Simulation summary

According to r2SCAN meta-GGA, trigonal Eu2O2S in No. 164 has a crystallographic density Dx of 6.95 g/cm³, a decomposition energy ΔEd (compound minus competing phases) of -56 meV/atom, a cohesion energy of 5.44 eV atom⁻¹ and a N(EF) of 0.55 per eV per atom. Experiment gives Eu2O2S (P-3m1) a density of 7.04 g/cm³ (hexagonal).
According to r²SCAN+D4, orthorhombic SbSeI in No. 62 has an average volume per atom of 32.5 A^3/atom. As measured, SbSeI (Pnma) has a volume of 31.15 Å³/atom (diffraction).
According to HSE06 hybrid DFT, cubic cesium calcium aluminum fluoride (CsCaAlF6) in No. 216 has a computed Eg (direct) of 9.51 eV.
According to DFT (PBE), CeFeAu6 in Fm-3m has a crystallographic density Dx of 14.80 g/cm³, a decomposition energy ΔEd (compound minus competing phases) of 294 meV/atom, a cohesion energy of 3.49 eV atom⁻¹ and a N(EF) of 1.31 per eV per atom.
At the r2SCAN meta-GGA level, CuFeO(AsO4) in C2/c shows a formation enthalpy of -1.25 eV atom⁻¹.
According to DFT (PBE), BiI3 in P-3m1 has a formation enthalpy of -0.20 eV atom⁻¹. Experiment gives BiI3 (AsI3 type, R-3) a formation enthalpy of -36 kcal/mol (298 K).
At the r2SCAN meta-GGA level, LiMgPdBi in F-43m shows a crystallographic density Dx of 7.76 g/cm³, a cohesion energy of 2.88 eV atom⁻¹ and a N(EF) of 0.16 per eV per atom.
According to r2SCAN meta-GGA, edgarbaileyite (Hg6Si2O7) has a formation enthalpy of -1.41 eV atom⁻¹.
At the r²SCAN+U+rVV10 level, orthorhombic KFePO4 in No. 31 shows a formation enthalpy of -2.25 eV atom⁻¹.
At the r2SCAN meta-GGA level, tetragonal chromium vanadium oxide (CrV2O4) in No. 109 shows an average volume per atom of 9.7 A^3/atom.
At the G0W0 with the Bethe-Salpeter equation (from r²SCAN) level, monoclinic yttrium indium chloride (YInCl4) in No. 15 (remark: estimated for the indirect exciton, with the direct one at 5.06 eV) shows a computed optical gap E_opt from G_0W_0 plus the Bethe-Salpeter equation of 4.97 eV.
At the r2SCAN meta-GGA level, hexagonal Rh5Sn3 intermetallic in No. 193 shows a net magnetic moment μ of 0.00 μ_B/atom.
According to r2SCAN meta-GGA, hexagonal titanium vanadium boride (Ti2VB6) in No. 191 has a decomposition energy ΔEd (compound minus competing phases) of 4 meV/atom and a N(EF) of 0.29 per eV per atom.
According to r²SCAN+U+rVV10, monoclinic Rb3Fe2Br2Cl7 in No. 8 has a formation enthalpy of -1.56 eV atom⁻¹.
According to r2SCAN meta-GGA, hexagonal zirconium bismuth telluride (Zr2BiTe) in No. 187 has an average volume per atom of 25.4 A^3/atom.
According to DFT (PBE), rock-salt PbTe in Fm-3m has a crystallographic density Dx of 7.84 g/cm³, a decomposition energy ΔEd (compound minus competing phases) of -250 meV/atom and a cohesion energy of 3.09 eV atom⁻¹. In experiments on PbTe (Fm-3m), the density is 8.16 g/cm³ (300 K) and the cohesive energy is 465 kJ/mol (heats of formation).
At the DFT (PBE) level, tetragonal strontium niobium oxide (Sr2Nb5O9) in No. 123 shows a formation enthalpy of -2.54 eV atom⁻¹.
At the DFT (PBE) level, AmB6 in Pm-3m shows a maximum local magnetic moment of 6.24 μB, a net magnetization of 0.00 T, an absolute spin polarisation at the Fermi level of 0.0 % and an energy of the lowest non-ferromagnetic order relative to the ferromagnetic state of -41 meV per magnetic atom.
At the r2SCAN meta-GGA level, tetragonal Ta3Ni4Rh2Ga3 intermetallic in No. 139 shows a shear modulus of 69 GPa and a tensile modulus of 189 GPa.
At the DFT (PBE) level, rhombohedral TiNbRu2 intermetallic in No. 166 shows an average volume per atom of 15.3 A^3/atom.
According to r2SCAN meta-GGA, triclinic PmMg14SnBi9 intermetallic in No. 2 has an average volume per atom of 30.9 A^3/atom.
At the r2SCAN meta-GGA level, orthorhombic NaGd(CO3)2 in No. 26 (remark: the magnetic order is undecided) shows a maximum local magnetic moment of 6.90 μB, a net magnetization of 0.00 T and an energy of the lowest non-ferromagnetic order relative to the ferromagnetic state of 0.0 meV per magnetic atom.
According to HSE06 hybrid DFT, trigonal CsNaTl2Be2F8 in No. 156 has a formation enthalpy of -2.83 eV atom⁻¹.
According to r2SCAN meta-GGA, hexagonal ZrAl intermetallic in No. 183 has a computed band gap Eg of 0.00 eV. As measured, ZrAl (Cmcm) has a band gap of 0 eV (metallic, no gap).
At the r²SCAN+rVV10 level, monoclinic Ge2SiO6 in No. 10 shows a bulk modulus K of 93 GPa.
At the r²SCAN+U+rVV10 level, rhombohedral manganese bromide (MnBr2) in No. 166 shows an average volume per atom of 26.9 A^3/atom.
At the DFT (PBE) level, hexagonal scandium rhodium telluride (Sc6RhTe2) in No. 189 shows a crystallographic density Dx of 5.22 g/cm³, a decomposition energy ΔEd (compound minus competing phases) of -15 meV/atom, a cohesion energy of 4.71 eV atom⁻¹ and a N(EF) of 1.27 per eV per atom.
At the r2SCAN meta-GGA level, elpasolite Cs2NaScF6 shows a bulk modulus B of 41 GPa, a shear modulus of 22 GPa and a tensile modulus of 55 GPa.
According to HSE06 hybrid DFT, tetragonal cesium aluminum chloride (CsAlCl4) in No. 85 has a computed Eg (direct) of 7.04 eV.
At the r²SCAN+U level, Ni5Co3O10 in Cm shows a maximum local magnetic moment of 2.82 μB, a net magnetization of 0.07 T, an absolute spin polarisation at the Fermi level of 61 % and an energy of the lowest non-ferromagnetic order relative to the ferromagnetic state of -78 meV per magnetic atom.
At the HSE06 hybrid DFT level, rhombohedral Bi4Te3Se3 in No. 160 shows a computed band gap Eg of 0.68 eV.
At the r2SCAN meta-GGA level, rhombohedral europium yttrium beryllium fluoride (EuYBeF7) in No. 146 (remark: the magnetic order is undecided) shows a maximum local magnetic moment of 6.77 μB, a net magnetization of 0.62 T and an energy of the lowest non-ferromagnetic order relative to the ferromagnetic state of 0.0 meV per magnetic atom.